DFT results

PET-OMat-S (machine-learned potential) run on Ge3 Si2 Sn1 (I-4m2), ε_[001] = +1%, uniaxial finished: average volume per atom = 24.5 Å³ per atom
DFT-LDA run on KCdP (P-6m2) finished: average volume per atom = 25.9 Å³ per atom
r2SCAN meta-GGA run on As4 Ga3 In2 P1 (Cm) finished: average volume per atom = 24.4 Å³ per atom
r2SCAN+rVV10 run on trigonal Se, -3% biaxial strain parallel to (0001) finished: average volume per atom = 25.7 Å³ per atom [expt.: unstrained Se (P3121): volume 26.10 Å³/atom (diffraction)]
HISS run on Al5 As1 N2 Sb2 (R3m) (remark: doubtful: it relaxed to a cell whose proportions differ from the given one's by over 8%) finished: average volume per atom = 19.3 Å³ per atom
r2SCAN meta-GGA run on inverse spinel Mg2TiO4 (Imma) finished: average volume per atom = 10.7 Å³ per atom
r2SCAN meta-GGA run on intermetallic NbW2Mo9 (Immm), +1.5% biaxial strain parallel to (010) finished: average volume per atom = 16.1 Å³ per atom
r2SCAN meta-GGA run on hafnium tin zirconium nitride HfSn3Zr4N2 (Fmmm) finished: average volume per atom = 19.5 Å³ per atom